Crystal	Symmetry	System	measured	Method	Remark	Result
MgZn2InGaO6	Pm	-	-	PBEsol	-	hole conductivity effective mass (directional harmonic mean) 0.857 mₑ; MgZn2In2O6–MgZn2Ga2O6 mixing energy (R3m endmembers as reference) 0.802 meV per atom
K2Rb2CdP2	R3m	-	-	r²SCAN+D3(BJ)	-	hole conductivity effective mass (directional harmonic mean) 2.613 mₑ
La2SeF2Cl2	R-3m	-	-	MS-PBEl	-	hole conductivity effective mass (directional harmonic mean) 0.996 mₑ
ordered CuAlSTe0.25Se0.75	Pm	-	-	r2SCAN	-	hole conductivity effective mass (directional harmonic mean) 0.420 mₑ; CuAlSTe–CuAlSSe mixing energy (Ama2 endmembers as reference) 12.48 meV per atom
ordered BaAs2.5P0.5	Cm	-	-	r2SCAN	-	hole conductivity effective mass (directional harmonic mean) 0.559 mₑ; G_Hill 22.20 GPa; aggregate Young's modulus Y (VRH) 56.20 GPa; BaP3–BaAs3 mixing energy (C2/m endmembers as reference) 6.628 meV per atom; Hill-averaged Poisson ratio 0.266; v_L (polycrystal) 3.704 km/s
ordered AgTa0.75Nb0.25O3	Im-3m	-	-	PBEsol	-	hole conductivity effective mass (directional harmonic mean) 1.655 mₑ; G_Hill 89.35 GPa; aggregate Young's modulus Y (VRH) 235.9 GPa; largest normal-mode wavenumber at the simulation cell's Brillouin-zone center 915.3 cm-1; Hill-averaged Poisson ratio 0.320; v_L (polycrystal) 6.311 km/s
CaAl2O4	P21/m	-	-	r2SCAN	doubtful	hole conductivity effective mass (directional harmonic mean) 1.153 mₑ
Cd2HgC3N6	C2/m	-	-	PBEsol	doubtful	hole conductivity effective mass (directional harmonic mean) 0.753 mₑ
Mn2GeI6	P-31m	-	-	LDA (VWN)	not the ground state; doubtful	hole conductivity effective mass (directional harmonic mean) 0.636 mₑ
Be2CdSe3	Fdd2	-	-	PBEsol	-	hole conductivity effective mass (directional harmonic mean) 0.383 mₑ
LiLuF4	I41/a	-	-	WC	doubtful	hole conductivity effective mass (directional harmonic mean) 7.518 mₑ
Pb6SeS2Br6	C2/m	-	-	LDA	-	hole conductivity effective mass (directional harmonic mean) 0.497 mₑ
Cd5HgS2Se4	P1	-	-	r2SCAN	-	hole conductivity effective mass (directional harmonic mean) 0.216 mₑ; Cd3SSe2–Hg3SSe2 mixing energy (Cc endmembers as reference) 4.173 meV per atom
Mg2ZnAl3Sb3Te3	Cm	-	-	HSE06	-	hole conductivity effective mass (directional harmonic mean) 0.230 mₑ; ZnAlSbTe–MgAlSbTe mixing energy (R3m endmembers as reference) 1.955 meV per atom
ordered ZnTe0.75Se0.25	R-3m	-	-	rVV10	-	hole conductivity effective mass (directional harmonic mean) 0.424 mₑ; G_Hill 14.01 GPa; aggregate Young's modulus Y (VRH) 35.75 GPa; C11 74.94 GPa; C12 24.92 GPa; C13 10.42 GPa
CaSb2O4	C2/m	two-dimensional (2D) nanosheet, 1 layer	-	LDA	-	hole conductivity effective mass (directional harmonic mean) 1.029 mₑ
ordered Al0.625In0.375Se	Cm	-	-	rev-vdW-DF2	-	hole conductivity effective mass (directional harmonic mean) 0.306 mₑ; InSe–AlSe mixing energy (P63/mmc endmembers as reference) -5.519 meV per atom
RbMgBi	P4/nmm	-	-	r2SCAN	doubtful	hole conductivity effective mass (directional harmonic mean) 0.447 mₑ
Ti5SiO12	P1	-	-	r2SCAN	doubtful	hole conductivity effective mass (directional harmonic mean) 2.580 mₑ
2H-ZnS	-	-	hole mass 1.4 m_e (along c, top)	r2SCAN	-	hole conductivity effective mass (directional harmonic mean) 0.497 mₑ
In3Ga2P2As3	Cm	-	-	r²SCAN+D3(BJ)-ATM	-	hole conductivity effective mass (directional harmonic mean) 0.123 mₑ
LiMgCl2Br	P21/m	-	-	rVV10	-	hole conductivity effective mass (directional harmonic mean) 2.992 mₑ; G_Hill 11.67 GPa; aggregate Young's modulus Y (VRH) 29.66 GPa; Hill-averaged Poisson ratio 0.271; v_L (polycrystal) 3.698 km/s
Rb2NaLaF6	I4/m	-	-	PBEsol	doubtful	hole conductivity effective mass (directional harmonic mean) 7.496 mₑ
BaAgInP2	C2/m	-	-	r²SCAN+D4	-	hole conductivity effective mass (directional harmonic mean) 0.561 mₑ
Ge6SnSe8	R-3	two-dimensional (2D) nanosheet, 2 layers	-	rVV10	-	hole conductivity effective mass (directional harmonic mean) 5.977 mₑ
MgNiO3	R-3	-	-	rVV10	doubtful	hole conductivity effective mass (directional harmonic mean) 4.641 mₑ
Sn2Zr3Se8	C2/m	-	-	r2SCAN	-	hole conductivity effective mass (directional harmonic mean) 0.444 mₑ
ordered Mg0.2Cd0.2Zn0.6Te	R3m	-	-	AM05	-	hole conductivity effective mass (directional harmonic mean) 0.279 mₑ
Rb2CuAuBr6	I4/mmm	-	-	PBEsol	-	hole conductivity effective mass (directional harmonic mean) 0.223 mₑ
Cs4Mg2Cd2SbAs3	Fmm2	-	-	r2SCAN	-	hole conductivity effective mass (directional harmonic mean) 0.510 mₑ; G_Hill 13.94 GPa; aggregate Young's modulus Y (VRH) 34.09 GPa; Cs2MgCdAs2–Cs2MgCdSb2 mixing energy (P-4m2 endmembers as reference) 9.274 meV per atom; Hill-averaged Poisson ratio 0.223; v_L (polycrystal) 2.841 km/s
WSSe	Pmma	two-dimensional (2D) nanosheet, 1 layer	-	rVV10	-	hole conductivity effective mass (directional harmonic mean) 0.449 mₑ
ordered Mg0.2Cd0.8S	R3m	-	-	PBEsol	-	hole conductivity effective mass (directional harmonic mean) 0.362 mₑ